Relaxed structures from a DFT study of La on C's site in Si2CN4 (Aea2)

They can include metastable forms and reference structures, such as a clean host or a free molecule. Learned potentials proposed many of the starting structures, and made any amorphous part.

A periodic cell (C11LaN48Si24, charge -1), relaxed in r2SCAN:
84
Lattice="10.9346 0 0 5.4673 -6.963 -7.2743 5.4673 6.963 -7.2743" pbc="T T T"
C 16.409 0.028 -14.337
N 13.792 -1.144 -11.883
C 13.667 0.056 -11.918
N 13.555 1.254 -11.869
N 18.97 1.21 -11.836
C 19.132 0.015 -11.557
N 19.375 -1.147 -11.417
Si 7.749 -3.988 -9.796
Si 10.476 -2.801 -9.752
Si 11.431 2.815 -9.778
Si 13.184 -4.136 -9.733
Si 15.921 -2.756 -9.715
N 10.864 1.22 -9.688
Si 16.955 2.903 -9.695
Si 14.168 4.063 -9.693
Si 8.763 4.258 -9.741
C 10.921 0.014 -9.617
N 10.969 -1.187 -9.508
C 16.393 0.077 -9.458
N 16.092 -1.09 -9.418
N 16.684 1.249 -9.443
N 11.684 -3.78 -8.959
N 17.194 -3.643 -9.005
N 14.42 -3.23 -8.965
N 8.975 -3.086 -8.969
N 12.96 3.046 -8.99
N 7.532 3.311 -8.981
N 10.273 3.841 -8.993
N 15.683 3.785 -8.925
Si 6.088 -4.24 -7.354
N 12.705 0.789 -7.405
Si 11.481 -4.115 -7.284
Si 14.254 -2.887 -7.287
Si 8.787 -2.738 -7.303
Si 13.021 2.473 -7.329
Si 7.713 2.909 -7.318
Si 10.447 4.165 -7.312
N 5.741 -5.832 -7.21
C 13.272 -0.254 -7.191
N 8.199 1.292 -7.154
Si 15.629 3.778 -7.18
C 8.316 0.094 -7.113
N 11.03 -5.73 -7.025
N 8.444 -1.103 -7.017
N 10.891 5.787 -7.039
La 14.754 -6.554 -6.917
N 13.801 -1.309 -6.931
N 7.58 -3.703 -6.563
N 15.761 -3.22 -6.57
N 11.621 3.171 -6.562
N 8.92 3.882 -6.557
N 13.045 -3.919 -6.544
N 10.318 -3.084 -6.533
N 14.412 2.791 -6.46
N 6.211 3.171 -6.547
N 15.053 5.152 -6.379
Si 14.366 4.18 -5.073
Si 7.697 -4.093 -4.908
Si 4.96 -2.806 -4.921
Si 6.079 2.806 -4.869
Si 11.531 2.926 -4.861
Si 8.771 4.216 -4.875
Si 13.144 -4.127 -4.815
Si 10.418 -2.725 -4.848
N 5.285 -1.173 -4.679
C 5.571 -0.005 -4.66
N 10.753 -1.092 -4.559
C 10.957 0.102 -4.579
N 5.889 1.153 -4.568
N 11.15 1.291 -4.53
N 13.03 3.358 -4.179
N 6.19 -3.723 -4.147
N 11.634 -3.699 -4.102
N 3.446 -3.139 -4.134
N 8.907 -3.135 -4.11
N 7.598 3.192 -4.123
N 4.838 3.696 -4.102
N 10.294 3.9 -4.133
C 8.121 -0.05 -2.282
C 2.827 0.134 -2.303
N 2.7 1.328 -2.344
N 8.239 -1.245 -2.185
N 2.984 -1.067 -2.229
N 8.069 1.161 -2.152

A periodic cell (C11LaN48Si24, charge +1), relaxed in r2SCAN with forces of up to 0.41 eV/Å left:
84
Lattice="10.9346 0 0 5.4673 -6.963 -7.2743 5.4673 6.963 -7.2743" pbc="T T T"
C 16.4 0.003 -14.325
La 10.982 -0.03 -12.124
N 13.849 -1.257 -11.925
C 13.784 -0.056 -11.899
C 19.059 0.065 -11.906
N 18.907 1.254 -11.926
N 19.442 -1.091 -11.818
N 13.449 1.111 -11.809
Si 7.653 -4.191 -9.75
Si 13.123 -4.129 -9.732
Si 15.907 -2.859 -9.707
Si 10.36 -2.843 -9.695
Si 11.516 2.836 -9.692
Si 16.904 2.862 -9.712
Si 8.756 4.129 -9.735
Si 14.221 4.195 -9.745
N 16.356 -1.214 -9.505
C 16.408 0.001 -9.521
N 16.457 1.216 -9.509
N 10.744 -1.191 -9.411
N 11.135 1.187 -9.389
C 10.937 -0.002 -9.306
N 17.048 -3.966 -8.989
N 11.595 -3.787 -8.985
N 8.835 -3.183 -8.988
N 14.343 -3.137 -9.003
N 7.533 3.14 -9.007
N 13.043 3.178 -8.989
N 10.284 3.787 -8.988
N 15.761 3.961 -8.991
Si 5.905 -4.589 -7.341
Si 11.431 -4.129 -7.302
Si 8.611 -2.881 -7.301
Si 14.246 -2.821 -7.312
Si 7.631 2.822 -7.316
Si 13.263 2.88 -7.301
Si 10.441 4.133 -7.305
Si 15.971 4.579 -7.345
C 8.003 -0.051 -7.051
N 5.304 -6.22 -6.983
N 11.131 -5.769 -7.011
N 8.186 -1.25 -7.028
N 14.077 -1.145 -7.02
C 13.871 0.051 -7.046
N 7.803 1.145 -7.028
N 13.68 1.249 -7.025
N 10.73 5.776 -7.013
N 5.642 6.209 -7.003
N 7.469 -4.001 -6.594
N 12.931 -3.678 -6.563
N 15.7 -3.437 -6.569
N 10.171 -3.187 -6.579
N 11.704 3.197 -6.58
N 6.176 3.429 -6.569
N 8.942 3.68 -6.563
N 14.408 3.997 -6.596
Si 7.676 -4.191 -4.902
Si 13.093 -4.039 -4.895
Si 4.967 -2.871 -4.947
Si 10.356 -2.792 -4.911
Si 11.519 2.815 -4.91
Si 5.979 2.855 -4.947
Si 8.776 4.04 -4.895
Si 14.21 4.2 -4.904
N 5.41 -1.223 -4.773
C 5.475 -0.008 -4.793
N 5.539 1.207 -4.775
N 10.649 -1.156 -4.671
C 10.938 0.012 -4.686
N 11.227 1.18 -4.654
N 6.127 -3.925 -4.144
N 11.593 -3.72 -4.127
N 3.447 -3.173 -4.148
N 8.86 -3.205 -4.145
N 7.498 3.16 -4.147
N 13.012 3.235 -4.144
N 10.28 3.742 -4.127
N 4.82 3.907 -4.145
C 2.781 -0.026 -2.253
N 2.678 1.174 -2.282
N 2.91 -1.221 -2.174
N 8.266 -1.173 -2.245
C 8.165 0.028 -2.232
N 8.035 1.223 -2.167

A periodic cell (C11LaN48Si24, charge +2, atomic moments summing to 0.7 μB), relaxed in r2SCAN with forces of up to 0.32 eV/Å left:
84
Lattice="10.9346 0 0 5.4673 -6.963 -7.2743 5.4673 6.963 -7.2743" pbc="T T T"
C 16.391 0.006 -14.317
N 13.738 -1.262 -11.995
La 11.07 -0.166 -11.998
N 18.912 1.264 -11.985
C 13.818 -0.053 -11.923
C 19.082 0.084 -11.921
N 19.495 -1.065 -11.789
N 13.534 1.119 -11.783
Si 7.654 -4.193 -9.77
Si 14.21 4.201 -9.757
Si 13.134 -4.141 -9.728
Si 10.362 -2.866 -9.677
Si 15.895 -2.837 -9.729
Si 11.512 2.838 -9.682
Si 16.905 2.857 -9.735
Si 8.744 4.136 -9.734
N 16.361 -1.207 -9.498
C 16.406 0.008 -9.52
N 16.448 1.222 -9.514
N 10.754 -1.203 -9.37
N 11.126 1.174 -9.378
C 10.928 -0.011 -9.236
N 17.041 -3.956 -9.01
N 11.598 -3.812 -8.989
N 8.83 -3.196 -8.99
N 14.338 -3.114 -9.013
N 7.527 3.128 -9.014
N 13.043 3.178 -8.992
N 10.277 3.795 -8.995
N 15.757 3.955 -9.005
Si 5.932 -4.514 -7.363
Si 15.938 4.512 -7.364
Si 11.432 -4.133 -7.301
Si 8.614 -2.886 -7.306
Si 14.237 -2.8 -7.323
Si 7.635 2.802 -7.328
Si 13.254 2.886 -7.302
Si 10.434 4.139 -7.31
C 7.973 -0.072 -7.052
N 11.137 -5.769 -6.996
N 8.145 -1.273 -7.021
N 14.098 -1.125 -7.024
C 13.896 0.072 -7.037
N 7.781 1.126 -7.037
N 13.71 1.271 -7.004
N 10.702 5.781 -7.006
N 5.371 6.269 -6.992
N 5.601 -6.308 -6.909
N 7.464 -4.022 -6.589
N 12.93 -3.658 -6.573
N 15.695 -3.445 -6.575
N 10.169 -3.185 -6.584
N 11.7 3.205 -6.585
N 6.175 3.431 -6.571
N 8.937 3.667 -6.574
N 14.406 4.02 -6.589
Si 7.69 -4.191 -4.889
Si 13.096 -4.015 -4.908
Si 4.97 -2.879 -4.941
Si 10.362 -2.779 -4.919
Si 5.975 2.837 -4.943
Si 11.505 2.831 -4.918
Si 8.756 4.028 -4.911
Si 14.206 4.219 -4.89
N 5.431 -1.236 -4.785
C 5.475 -0.02 -4.802
N 5.516 1.198 -4.787
N 10.665 -1.145 -4.687
C 10.934 0.029 -4.694
N 11.202 1.203 -4.647
N 8.859 -3.181 -4.156
N 13.002 3.25 -4.154
N 6.132 -3.947 -4.14
N 11.597 -3.717 -4.142
N 3.448 -3.159 -4.148
N 7.496 3.134 -4.147
N 10.265 3.776 -4.147
N 4.827 3.916 -4.139
C 2.766 -0.028 -2.262
N 2.663 1.171 -2.319
N 8.261 -1.171 -2.246
C 8.179 0.03 -2.219
N 2.877 -1.224 -2.142
N 8.09 1.229 -2.122

A periodic cell (C23LaN96Si48, charge -1), relaxed in r2SCAN with forces of up to 0.10 eV/Å left:
168
Lattice="0 -13.9259 0 0 0 -14.5487 10.9346 -6.963 -7.2743" pbc="T T T"
N 10.253 -17.192 -21.091
N 9.57 -8.839 -20.909
Si 8.863 -9.799 -19.603
Si 10.4 -16.78 -19.44
Si 7.65 -18.1 -19.345
N 10.755 -15.156 -19.189
N 8.016 -5.794 -19.066
C 8.165 -6.997 -18.814
N 8.881 -17.109 -18.662
N 7.514 -10.609 -18.698
N 8.399 -8.163 -18.697
N 10.261 -10.28 -18.62
Si 8.74 -16.675 -17
Si 7.697 -10.998 -17.047
Si 10.429 -9.8 -17.003
Si 4.937 -9.717 -17.005
Si 5.993 -4.074 -16.958
N 8.401 -15.038 -16.775
C 8.228 -13.84 -16.817
N 8.056 -12.649 -16.8
N 10.89 -8.179 -16.754
N 5.251 -8.076 -16.742
C 5.459 -6.891 -16.74
N 5.669 -5.704 -16.681
N 6.181 -10.656 -16.262
N 3.434 -10.094 -16.254
N 7.51 -17.618 -16.228
N 10.245 -17.073 -16.239
N 8.919 -10.096 -16.22
N 4.771 -3.119 -16.213
Si 7.668 -18.018 -14.565
Si 10.399 -16.714 -14.564
Si 0.553 -11.275 -14.592
Si 6.009 -11.045 -14.597
Si 3.245 -9.758 -14.573
Si 8.754 -9.739 -14.558
Si 4.931 -16.687 -14.537
N 0.199 -12.863 -14.459
Si 2.22 -4.115 -14.545
N 5.648 -12.681 -14.366
C 2.793 -6.926 -14.355
N 2.72 -5.722 -14.354
N 5.326 -15.068 -14.267
N 10.772 -15.087 -14.293
C 5.482 -13.873 -14.345
N 2.884 -8.128 -14.302
N 8.384 -8.11 -14.272
C 8.213 -6.917 -14.335
N 8.04 -5.724 -14.335
N 6.157 -17.665 -13.804
N 8.889 -17.068 -13.803
N 2.05 -10.73 -13.825
N 7.522 -10.703 -13.824
N 4.782 -10.095 -13.837
N 10.258 -10.1 -13.78
N 0.715 -3.854 -13.78
N 3.425 -3.129 -13.782
Si 2.187 -11.105 -12.165
Si 7.652 -11.095 -12.157
Si 4.911 -9.759 -12.159
Si 8.727 -16.733 -12.123
Si 10.386 -9.759 -12.096
Si 0.583 -4.206 -12.097
Si 5.996 -4.126 -12.138
Si 3.275 -2.788 -12.101
C 10.9 -20.858 -11.867
C 2.745 -13.906 -11.871
C 8.144 -13.93 -11.91
N 2.582 -12.715 -11.857
N 7.984 -12.736 -11.917
N 5.268 -8.131 -11.87
C 0.091 -7.02 -11.889
C 5.438 -6.94 -11.912
N 5.615 -5.748 -11.884
N 2.931 -15.097 -11.799
N 8.292 -15.126 -11.845
N 10.697 -8.121 -11.801
N 0.39 -5.858 -11.794
N 7.524 -17.742 -11.385
N 10.243 -17.071 -11.378
N 0.68 -10.761 -11.386
N 6.146 -10.705 -11.418
N 8.879 -10.178 -11.357
N 3.405 -10.13 -11.4
N 4.803 -3.156 -11.364
N 2.087 -3.778 -11.348
Si 5.933 -11.147 -9.771
Si 7.655 -18.116 -9.718
Si 4.955 -16.743 -9.685
Si 10.402 -16.75 -9.687
N 5.371 -12.741 -9.702
Si 0.51 -11.113 -9.716
Si 8.681 -9.924 -9.664
Si 3.242 -9.783 -9.725
Si 2.225 -4.141 -9.677
C 5.378 -13.938 -9.56
C 8.076 -7.073 -9.558
C 0.024 -13.938 -9.491
N 7.973 -5.864 -9.453
N 5.37 -15.133 -9.379
N 10.602 -15.09 -9.411
C 10.893 -13.92 -9.449
N 0.095 -12.731 -9.437
N 8.24 -8.262 -9.439
N 2.86 -8.16 -9.436
C 2.744 -6.959 -9.448
N 2.638 -5.759 -9.39
N 7.456 -10.924 -8.972
N 2.032 -10.76 -8.969
N 4.766 -10.144 -8.985
N 6.158 -17.746 -8.941
N 8.899 -17.223 -8.946
N 10.191 -10.218 -8.897
N 0.71 -3.788 -8.926
N 3.442 -3.167 -8.93
N 7.189 -13.188 -7.393
Si 8.748 -16.864 -7.264
Si 7.514 -11.507 -7.31
Si 2.186 -11.089 -7.289
Si 4.935 -9.82 -7.306
Si 5.979 -4.175 -7.262
Si 0.544 -4.113 -7.251
Si 3.283 -2.794 -7.261
C 7.762 -14.229 -7.182
Si 10.134 -10.223 -7.15
C 5.43 -6.993 -7.054
N 2.927 -15.092 -7.003
C 2.744 -13.901 -7.029
N 2.559 -12.711 -6.991
N 5.35 -8.193 -7.031
C 0.004 -6.93 -7.016
N 5.545 -5.791 -7.019
N 8.295 -15.283 -6.931
La 9.214 -6.626 -6.9
N 0.17 -5.737 -6.946
N 3.402 -10.104 -6.564
N 7.536 -17.89 -6.524
N 6.116 -10.795 -6.55
N 0.672 -10.726 -6.54
N 2.059 -3.748 -6.5
N 4.805 -3.159 -6.513
N 8.9 -11.195 -6.43
Si 0.527 -11.072 -4.859
Si 6.022 -11.04 -4.851
Si 3.262 -9.734 -4.889
Si 4.939 -16.68 -4.84
Si 2.208 -4.09 -4.82
N 2.879 -8.101 -4.656
N 5.312 -15.056 -4.606
C 5.484 -13.859 -4.587
N 0.154 -12.704 -4.598
C 2.737 -6.905 -4.625
N 5.66 -12.67 -4.507
N 2.599 -5.709 -4.539
N 6.141 -17.663 -4.09
N 2.045 -10.693 -4.14
N 4.774 -10.073 -4.134
N 0.686 -3.742 -4.073
N 3.42 -3.104 -4.09
Si 2.213 -11.05 -2.46
Si 0.533 -4.132 -2.397
Si 3.251 -2.752 -2.408
N 2.636 -12.673 -2.274
C 2.746 -13.867 -2.212
N 0.239 -5.783 -2.164
N 2.882 -15.064 -2.119
N 0.727 -10.683 -1.7
N 2.043 -3.736 -1.669

A periodic cell (C23LaN96Si48, charge +1), relaxed in r2SCAN with forces of up to 0.18 eV/Å left:
168
Lattice="0 -13.9259 0 0 0 -14.5487 10.9346 -6.963 -7.2743" pbc="T T T"
N 10.254 -17.347 -21.088
Si 10.442 -16.802 -19.457
Si 7.688 -17.994 -19.421
Si 8.752 -9.673 -19.395
N 10.883 -15.162 -19.325
N 8.076 -5.691 -19.189
C 8.238 -6.882 -19.128
N 8.398 -8.07 -18.991
N 8.919 -17.045 -18.666
N 7.536 -10.678 -18.666
N 10.245 -10.125 -18.635
Si 8.758 -16.696 -16.99
Si 7.676 -11.059 -16.994
Si 4.898 -9.776 -16.969
Si 10.408 -9.778 -16.963
Si 6.03 -4.138 -16.995
C 8.215 -13.881 -16.755
N 5.687 -5.776 -16.76
N 8.392 -15.074 -16.699
N 8.027 -12.692 -16.742
N 10.834 -8.166 -16.686
N 5.175 -8.132 -16.667
C 5.436 -6.956 -16.744
N 7.528 -17.662 -16.235
N 10.262 -17.075 -16.229
N 6.152 -10.712 -16.234
N 3.383 -10.207 -16.221
N 8.887 -10.109 -16.218
N 4.773 -3.211 -16.223
Si 7.696 -18.035 -14.561
Si 4.926 -16.785 -14.551
Si 10.42 -16.721 -14.552
Si 0.394 -11.581 -14.592
Si 6.005 -11.071 -14.566
Si 3.159 -9.908 -14.539
Si 8.731 -9.746 -14.546
Si 2.131 -4.197 -14.541
C 5.459 -13.928 -14.353
N 5.073 -15.086 -14.309
N 10.796 -15.105 -14.281
La 2.301 -14.166 -14.292
C 10.928 -13.909 -14.295
N 5.681 -12.749 -14.339
N 8.365 -8.121 -14.284
C 2.556 -7.074 -14.272
C 8.204 -6.928 -14.321
N 2.414 -5.864 -14.257
N 8.037 -5.734 -14.299
N 2.689 -8.282 -14.234
N 0.133 -0.788 -14.196
N 6.176 -17.669 -13.794
N 8.908 -17.081 -13.795
N 2.04 -11.109 -13.836
N 7.496 -10.704 -13.795
N 4.718 -10.202 -13.809
N 10.237 -10.118 -13.793
N 0.69 -3.577 -13.796
N 3.389 -3.206 -13.799
Si 0.473 -4.131 -12.168
Si 8.758 -16.712 -12.116
Si 2.179 -11.197 -12.102
Si 7.684 -11.073 -12.118
Si 4.918 -9.822 -12.136
Si 10.406 -9.758 -12.117
C 0.007 -6.989 -12.069
N 0.074 -5.78 -12.057
Si 6.045 -4.172 -12.122
Si 3.261 -2.97 -12.083
N 8.374 -15.088 -11.86
C 8.23 -13.891 -11.9
N 8.075 -12.697 -11.892
N 5.233 -8.178 -11.912
N 10.805 -8.142 -11.856
C 5.474 -6.997 -11.938
N 5.707 -5.813 -11.92
N 2.886 -15.231 -11.79
N 2.532 -12.855 -11.715
C 2.734 -14.042 -11.616
N 7.534 -17.682 -11.372
N 10.27 -17.074 -11.367
N 0.687 -10.805 -11.367
N 6.16 -10.75 -11.374
N 3.411 -10.23 -11.393
N 8.889 -10.096 -11.367
N 2.014 -3.891 -11.375
N 4.781 -3.26 -11.369
Si 7.695 -18.011 -9.688
Si 4.922 -16.762 -9.698
Si 10.461 -16.758 -9.674
Si 0.524 -11.116 -9.677
Si 6.048 -11.107 -9.686
Si 3.274 -9.829 -9.712
Si 8.751 -9.7 -9.693
Si 2.174 -4.208 -9.681
N 5.228 -15.11 -9.518
C 5.482 -13.93 -9.487
N 2.889 -8.202 -9.517
C 2.715 -7.012 -9.471
N 0.12 -12.728 -9.39
N 5.718 -12.748 -9.419
N 8.317 -8.092 -9.433
C 8.212 -6.892 -9.445
N 2.539 -5.823 -9.372
N 8.088 -5.695 -9.404
C 0.001 -0.002 -9.43
N 6.168 -17.674 -8.951
N 8.911 -17.024 -8.961
N 2.057 -10.782 -8.954
N 4.796 -10.161 -8.964
N 3.403 -3.218 -8.963
N 7.56 -10.707 -8.947
N 10.288 -9.974 -8.945
N 0.669 -3.81 -8.944
Si 8.797 -16.711 -7.274
Si 2.219 -11.116 -7.272
Si 7.774 -11.014 -7.261
Si 4.968 -9.768 -7.293
Si 10.471 -9.382 -7.285
Si 0.508 -4.139 -7.263
Si 6.013 -4.106 -7.276
Si 3.244 -2.832 -7.285
N 2.853 -15.133 -7.053
N 5.299 -8.126 -7.057
C 5.492 -6.934 -7.057
N 8.613 -15.037 -6.981
C 2.719 -13.936 -7.048
C 8.4 -13.841 -7.004
N 2.582 -12.739 -6.985
N 8.207 -12.644 -6.971
N 0.122 -5.75 -6.971
N 5.682 -5.743 -7.003
N 7.505 -17.591 -6.533
N 0.702 -10.731 -6.537
N 6.213 -10.707 -6.538
N 3.452 -10.149 -6.54
N 8.931 -9.908 -6.547
N 2.029 -3.793 -6.523
N 4.765 -3.165 -6.537
Si 4.923 -16.724 -4.864
Si 0.525 -11.092 -4.866
Si 6.032 -11.073 -4.867
Si 3.277 -9.786 -4.869
Si 2.171 -4.169 -4.853
N 5.207 -15.08 -4.572
C 0.007 -13.909 -4.624
C 5.456 -13.897 -4.631
N 0.157 -12.713 -4.604
N 5.687 -12.714 -4.619
N 2.892 -8.17 -4.604
C 2.71 -6.98 -4.621
N 2.526 -5.791 -4.575
N 6.17 -17.656 -4.109
N 2.045 -10.745 -4.122
N 4.781 -10.141 -4.1
N 0.671 -3.782 -4.083
N 3.419 -3.226 -4.112
Si 2.174 -11.138 -2.467
C 2.787 -13.988 -2.432
Si 0.472 -4.123 -2.396
Si 3.26 -2.924 -2.448
N 2.705 -12.79 -2.335
N 2.843 -15.183 -2.186
C 0.024 -6.965 -2.158
N 0.023 -8.178 -2.136
N 0.033 -5.751 -2.123
N 0.658 -10.922 -1.678
N 2.036 -3.846 -1.673
N 0.225 -13.294 -0.174

A periodic cell (C23LaN96Si48, charge +3), relaxed in r2SCAN:
168
Lattice="0 -13.9259 0 0 0 -14.5487 10.9346 -6.963 -7.2743" pbc="T T T"
N 10.228 -17.2 -21.069
N 10.867 -6.924 -21.066
Si 7.671 -18.068 -19.404
Si 10.403 -16.763 -19.386
Si 8.714 -9.77 -19.36
N 10.791 -15.132 -19.232
C 10.927 -13.935 -19.227
C 8.202 -6.959 -19.173
N 8.103 -5.759 -19.194
N 8.307 -8.16 -19.111
N 8.883 -17.095 -18.656
N 7.512 -10.774 -18.652
N 10.244 -10.124 -18.648
Si 8.73 -16.743 -16.975
Si 7.672 -11.124 -16.969
Si 4.947 -9.784 -16.976
Si 10.4 -9.771 -16.964
Si 6.018 -4.167 -16.977
N 8.341 -15.13 -16.693
C 8.194 -13.934 -16.721
N 8.043 -12.739 -16.685
N 5.27 -8.161 -16.684
N 10.774 -8.156 -16.684
C 5.446 -6.97 -16.722
C 10.93 -6.962 -16.72
N 5.608 -5.776 -16.694
N 7.524 -17.732 -16.229
N 10.251 -17.093 -16.236
N 6.151 -10.758 -16.227
N 3.422 -10.176 -16.218
N 8.88 -10.136 -16.226
N 4.793 -3.185 -16.227
Si 7.676 -18.081 -14.552
Si 10.399 -16.731 -14.565
Si 6.002 -11.116 -14.552
Si 8.723 -9.778 -14.554
Si 4.948 -16.752 -14.545
N 0.216 -12.992 -14.528
Si 0.553 -11.084 -14.54
Si 3.276 -9.808 -14.539
Si 2.224 -4.178 -14.534
N 5.272 -15.12 -14.299
N 10.778 -15.121 -14.26
C 5.449 -13.927 -14.312
C 10.926 -13.926 -14.297
N 5.6 -12.732 -14.276
N 2.815 -8.206 -14.28
C 2.672 -7.01 -14.311
C 8.205 -6.968 -14.286
N 2.508 -5.814 -14.293
N 8.052 -5.773 -14.258
N 8.373 -8.162 -14.23
N 6.16 -17.716 -13.801
N 8.891 -17.106 -13.804
N 2.058 -10.829 -13.805
N 7.517 -10.761 -13.802
N 4.785 -10.142 -13.801
N 10.253 -10.134 -13.81
N 0.706 -3.756 -13.779
N 3.427 -3.203 -13.805
Si 8.729 -16.743 -12.137
Si 2.212 -11.13 -12.093
Si 7.657 -11.132 -12.135
Si 4.94 -9.779 -12.124
Si 10.4 -9.843 -12.148
Si 5.989 -4.15 -12.129
Si 0.525 -4.15 -12.085
Si 3.263 -2.836 -12.123
N 2.866 -15.141 -11.896
C 2.721 -13.947 -11.887
C 8.231 -13.929 -11.862
C 5.474 -6.966 -11.88
N 0.127 -5.774 -11.915
N 8.4 -15.122 -11.818
N 2.562 -12.753 -11.843
N 8.075 -12.734 -11.832
N 5.333 -8.163 -11.847
N 10.828 -8.19 -11.752
N 5.63 -5.771 -11.842
N 7.513 -17.713 -11.381
N 10.244 -17.145 -11.373
N 0.686 -10.766 -11.379
N 6.156 -10.755 -11.376
N 3.422 -10.139 -11.383
N 8.883 -10.136 -11.38
N 2.047 -3.804 -11.373
N 4.779 -3.175 -11.379
Si 7.621 -18.022 -9.711
Si 10.396 -16.781 -9.708
Si 4.915 -16.727 -9.704
Si 0.529 -11.115 -9.695
Si 5.984 -11.109 -9.703
Si 3.262 -9.771 -9.703
Si 8.714 -9.803 -9.719
Si 2.203 -4.149 -9.691
C 2.739 -6.958 -9.452
C 8.209 -6.949 -9.475
N 10.827 -15.173 -9.398
N 5.316 -15.113 -9.433
C 10.932 -13.973 -9.424
C 5.492 -13.922 -9.447
N 0.151 -12.73 -9.415
N 5.682 -12.731 -9.396
N 2.892 -8.153 -9.429
N 8.677 -8.091 -9.421
N 2.587 -5.764 -9.414
N 7.956 -5.786 -9.446
N 2.051 -10.754 -8.963
N 4.78 -10.137 -8.955
N 10.294 -10.098 -8.974
N 0.679 -3.794 -8.958
N 3.408 -3.157 -8.952
N 6.134 -17.701 -8.949
N 8.895 -17.152 -8.948
N 7.505 -10.692 -8.939
Si 8.719 -16.752 -7.276
Si 2.21 -11.113 -7.294
Si 7.648 -11.107 -7.267
Si 10.378 -9.885 -7.25
Si 4.933 -9.779 -7.279
Si 0.531 -4.161 -7.29
Si 5.979 -4.142 -7.271
Si 3.253 -2.81 -7.275
N 8.449 -15.103 -7.053
C 8.27 -13.91 -7.073
N 8.114 -12.712 -7.051
N 2.864 -15.123 -6.97
C 2.722 -13.927 -7.018
N 2.566 -12.732 -6.983
N 5.337 -8.164 -7.008
C 5.479 -6.966 -7.037
N 0.139 -5.767 -6.985
N 5.641 -5.772 -7.013
N 7.498 -17.692 -6.531
N 0.686 -10.752 -6.547
N 6.145 -10.764 -6.525
N 3.419 -10.142 -6.532
N 8.873 -10.106 -6.517
N 2.043 -3.797 -6.53
N 4.768 -3.174 -6.525
Si 4.94 -16.758 -4.852
Si 0.537 -11.079 -4.891
Si 3.275 -9.79 -4.862
Si 2.21 -4.185 -4.872
Si 5.994 -11.128 -4.846
C 0.005 -0.027 -4.715
C 5.449 -13.943 -4.595
N 0.15 -12.763 -4.64
N 5.604 -12.748 -4.579
N 2.852 -8.19 -4.552
C 2.709 -6.995 -4.593
N 2.554 -5.8 -4.558
N 5.272 -15.135 -4.533
N 6.153 -17.732 -4.105
N 2.046 -10.785 -4.114
N 4.776 -10.154 -4.099
N 0.689 -3.812 -4.097
N 3.417 -3.211 -4.106
Si 2.22 -11.086 -2.447
Si 0.555 -4.225 -2.443
Si 3.3 -2.908 -2.438
N 2.807 -15.166 -2.171
C 2.875 -13.945 -2.235
N 2.549 -12.784 -2.195
N 0.101 -5.803 -2.106
La 0.233 -0.568 -1.932
N 0.668 -10.862 -1.693
N 2.035 -3.794 -1.666
